[r²SCAN] Fe3Au2 (I4/mmm): volume = 14.3 Å³/atom
[r²SCAN] V8Pt (I4/mmm): volume = 13.4 Å³/atom
[r²SCAN] RuSi2TaY2 (P-4m2): volume = 19.6 Å³/atom
[r²SCAN] Mg6Pd5Sn (Immm): volume = 16.7 Å³/atom
[r²SCAN] TaNb2W8 (C2/m): volume = 16.4 Å³/atom
[r²SCAN+rVV10] C2H5Cd2N5O8S2 (P-1): volume = 10.3 Å³/atom; vs observed: volume = 10.57 Å³/atom (293 K, diffraction)
[r²SCAN] Ga2GeNb5 (I4/mcm): volume = 16.8 Å³/atom
[r²SCAN+U] NiO6OsSr (P312): volume = 13.6 Å³/atom
[r²SCAN+rVV10] GdH2I4U (P-6m2): volume = 27.6 Å³/atom
[r²SCAN] CaSi8Sr3 (R32): volume = 22.9 Å³/atom
[r²SCAN+U] F6In2NaV (R-3m): volume = 15.2 Å³/atom
[r²SCAN+rVV10] AuCs4H3 (Pmmm): volume = 35.7 Å³/atom
[r²SCAN+rVV10] BiSb2Sn (R-3m): volume = 29.9 Å³/atom
[r²SCAN+rVV10] AuInSe2 (P42/m): volume = 30.2 Å³/atom
[r²SCAN] CoRhPt6 (P4/mmm): volume = 14.7 Å³/atom
[r²SCAN] IrSr4Zn3 (Pmm2): volume = 29.5 Å³/atom